First-principles data

Crystal; Space group; experimental value; Theory; Volume [A^3/atom]
4H-ZnSe; P63mc; ZnSe (F-43m): volume = 22.55 Å³/atom (diffraction); SevenNet-l3i5 (machine-learned potential); 23.7